trigonal PtSSe₃Sn (space group P3m1) by LDA → calculated band gap 0.0 eV
tetragonal BaO2 (space group I4/mmm), +2% uniaxial strain along [100] by optB88-vdW → mean electron effective mass 0.57 m_e
In6GaAlN8 (space group P3m1), -4.5% uniaxial strain along [0001] by PET-OMat-S (machine-learned potential) → energy relative to the unstrained cell 18.41 meV/atom, uniaxial stress, positive in tension -8.476 GPa
α-tungstia (space group P4/nmm), -0.75% biaxial strain parallel to (001) by PET-OMat-S (machine-learned potential) → volume 14 Å³/atom; vs experiment: unstrained WO3 (P4/nmm): volume 13.83 Å³/atom (diffraction)
tetragonal lanthanum copper oxyselenide (LaCuOSe) (space group P4/nmm) by r²SCAN → volume 18 Å³/atom; vs experiment: volume 18.19 Å³/atom (diffraction)
rutile (titanium(IV) oxide), -3% biaxial strain parallel to (110) by GFN1-xTB (tight binding) → energy relative to the unstrained cell 21.20 meV/atom, mean in-plane stress, positive in tension -13.14 GPa
rhombohedral Fe₉Mn₂Tm₂V₆ (space group R3̄m) by PBE → formation energy 0.0 eV/atom
hexagonal C₂GeSi (space group P6̄m2) by LDA → lowest optical phonon at the zone centre (negative if imaginary) 47.67 cm⁻¹
tetragonal AgTi₂ (space group I4/mmm) by optB88-vdW → formation energy -0.1 eV/atom; vs experiment: formation enthalpy -6.901 kJ/mol, or -0.02384 eV/atom (powder, direct synthesis calorimetry)
Cd5Zn2O7 (space group C2/m) by SevenNet-l3i5 (machine-learned potential) → shear modulus (Hill average) 42.13 GPa, Young's modulus (Hill average) 114.3 GPa, Poisson's ratio (Hill average) 0.356, longitudinal speed of sound in a polycrystal 5.011 km/s, transverse speed of sound in a polycrystal 2.369 km/s, elastic Debye temperature 340.0 K
monoclinic NbO₈Ta₂V (space group Pm) by PBEsol → lattice constant a 4.789 Å, lattice constant b 2.951 Å, lattice constant c 9.609 Å, density 7.749 g/cm³, mean distance to the nearest neighbour 1.962 Å, β of the conventional cell 90.34 °
WTa2 (space group P-3m1) by PET-OMat-S (machine-learned potential) → formation energy -0.1 eV/atom